First-principles data

When orthorhombic ReOs in No. 51 is calculated with r2SCAN meta-GGA, the cell volume per atom is 14.3 Å3/atom.

We ran r²SCAN+rVV10 on Ac2RuGa in Pmmn and found that its cell volume per atom is 28.1 Å3/atom.

We ran r²SCAN+rVV10 on chalcopyrite copper aluminium diselenide and found that its cell volume per atom is 21.4 Å3/atom. Experimentally, it has a volume of 21.54 Å³/atom (diffraction).

We ran r2SCAN meta-GGA on hexagonal DyPtSn in No. 189 and found that its cell volume per atom is 21.5 Å3/atom.

When Er2RhIrGa4 in Amm2 is calculated with r2SCAN meta-GGA, the cell volume per atom is 17.8 Å3/atom.

When hexagonal YCuO3 in No. 194 is calculated with r2SCAN meta-GGA, the cell volume per atom is 12.2 Å3/atom.

We ran r²SCAN+rVV10 on LiReO2F4 in P-421m and found that its cell volume per atom is 11.8 Å3/atom.

We ran DFT (PBE) on hexagonal LiPt in No. 194 and found that its cell volume per atom is 13.9 Å3/atom. In the lab, LiPt (P-6m2) shows a volume of 13.62 Å³/atom (diffraction).

We ran DFT (PBE) on monoclinic Cu2ZrGeS4 in No. 6 and found that its cell volume per atom is 18.8 Å3/atom.

When Rb2HgO2 in I4/mmm is calculated with r2SCAN meta-GGA, the cell volume per atom is 24.4 Å3/atom. When Rb2HgO2 (I4/mmm) is measured, the volume is 24.39 Å³/atom (diffraction).

We ran r2SCAN meta-GGA on tetragonal Ir4GaAl3 in No. 139 and found that its cell volume per atom is 13.5 Å3/atom.

When hexagonal Ru2B3 in No. 194 is calculated with r2SCAN meta-GGA, the cell volume per atom is 9.3 Å3/atom. Measurements on Ru2B3 (P63/mmc) find a volume of 9.36 Å³/atom (diffraction).

We ran r²SCAN+rVV10 on tetragonal BaHBr (barium hydride bromide) in No. 129 and found that its cell volume per atom is 24.9 Å3/atom. In the lab, it shows a volume of 25.79 Å³/atom (diffraction).

We ran r2SCAN meta-GGA on orthorhombic Ca5Y2S8 in No. 71 and found that its cell volume per atom is 24.2 Å3/atom.

When K2VO2(PO4) in Cc is calculated with DFT (PBEsol), the cell volume per atom is 16.7 Å3/atom. Measurements on K2VO2(PO4) (P21/c) find a volume of 16.20 Å³/atom (296 K, diffraction).

When Hf2In2N in P63/mmc (no spin) is calculated with r2SCAN meta-GGA, the cell volume per atom is 18.7 Å3/atom.